[DFT-r2SCAN] cubic WRu2Zn (#225): cell parameter a = 6.077 Å, density = 13.36 g/cm^3, mean distance to the closest neighbouring atom = 2.632 Å
[DFT-r2SCAN] hexagonal La3CuSnSe7 (#173), under biaxial strain of +1.2% in the (0001) plane: cell parameter a = 10.90 Å, unit-cell edge length c = 6.285 Å, density = 5.915 g/cm^3, mean distance to the closest neighbouring atom = 2.593 Å, minimum distance from Sn to its nearest neighbors = 2.486 Å, longest Sn–neighbour distance in the first coordination sphere = 2.544 Å; vs lab value: unstrained La3CuSnSe7 (hexagonal, P63): a = 10.721, c = 6.277 Å, density = 6.1208 g/cm³ (calculated from X-ray cell)
[DFT-r2SCAN] theta-alumina, P = 3 GPa: cell parameter a = 11.72 Å, unit cell dimension b = 2.896 Å, unit-cell edge length c = 5.598 Å, density = 3.673 g/cm^3, mean distance to the closest neighbouring atom = 1.778 Å, minimum distance from O to its nearest neighbors = 1.748 Å; vs lab value: Al2O3 (C2/m): a = 11.795, b = 2.91, c = 5.621 Å (powder, diffraction structure refinement, on the paper's own axes); Al2O3 (θ, monoclinic, C2/m) at ambient pressure: density = 3.56 g/cm³
[DFT-r2SCAN] rhombohedral MgSiO3 (magnesium metasilicate) (#155), P = 8 GPa: cell parameter a = 4.782 Å, unit-cell edge length c = 12.65 Å, density = 3.992 g/cm^3, mean distance to the closest neighbouring atom = 1.819 Å, minimum distance from Mg to its nearest neighbors = 1.912 Å, longest Mg–neighbour distance in the first coordination sphere = 2.128 Å; vs lab value: MgSiO3 (phase not stated) at ambient pressure: density = 3.192 g/cm³ (298 K)
[DFT-r2SCAN] rhombohedral Cd2Be2S3Se (#160), ε_[1-100] = -0.5%, uniaxial: cell parameter a = 3.807 Å, unit-cell edge length c = 38.73 Å, density = 4.269 g/cm^3, mean distance to the closest neighbouring atom = 2.285 Å, minimum distance from Se to its nearest neighbors = 2.210 Å, longest Se–neighbour distance in the first coordination sphere = 2.319 Å
[DFT-r2SCAN] Mg5CdPt4Au2 (I4/mmm), at 15 GPa: cell parameter a = 4.164 Å, unit-cell edge length c = 20.59 Å, density = 13.10 g/cm^3, mean distance to the closest neighbouring atom = 2.664 Å, minimum distance from Pt to its nearest neighbors = 2.630 Å, longest Pt–neighbour distance in the first coordination sphere = 2.944 Å
[DFT-r2SCAN] trigonal K3HCl2 (#164), ε_[11-20] = -1.5%, uniaxial: cell parameter a = 4.316 Å, unit-cell edge length c = 10.68 Å, density = 1.842 g/cm^3, mean distance to the closest neighbouring atom = 3.017 Å, minimum distance from Cl to its nearest neighbors = 3.110 Å, longest Cl–neighbour distance in the first coordination sphere = 3.118 Å
[rVV10] rhombohedral Mo2SSeTe2 (#160): cell parameter a = 3.444 Å, unit-cell edge length c = 40.05 Å, density = 6.757 g/cm^3, mean distance to the closest neighbouring atom = 2.601 Å
[DFT-r2SCAN] trigonal Mg2Zn2S3Se (#156), ε_[11-20] = +2%, uniaxial: cell parameter a = 3.959 Å, unit-cell edge length c = 12.85 Å, density = 3.329 g/cm^3, mean distance to the closest neighbouring atom = 2.381 Å, minimum distance from Zn to its nearest neighbors = 2.336 Å, longest Zn–neighbour distance in the first coordination sphere = 2.459 Å
[DFT-r2SCAN] BaCaIrAgN (Imma), -1% biaxial strain in the (001) plane: cell parameter a = 7.460 Å, unit cell dimension b = 7.540 Å, unit-cell edge length c = 7.878 Å, density = 7.367 g/cm^3, mean distance to the closest neighbouring atom = 2.502 Å, minimum distance from Ag to its nearest neighbors = 3.303 Å
[DFT-r2SCAN] trigonal InGa5Sb6 (#156): cell parameter a = 4.369 Å, unit-cell edge length c = 21.68 Å, density = 5.530 g/cm^3, mean distance to the closest neighbouring atom = 2.675 Å
[DFT-r2SCAN] cubic NiGe2 (nickel digermanide) (#225): cell parameter a = 5.684 Å, density = 7.378 g/cm^3, mean distance to the closest neighbouring atom = 2.461 Å, mean Ge–neighbor distance (4 nearest neighbors) = 2.461 Å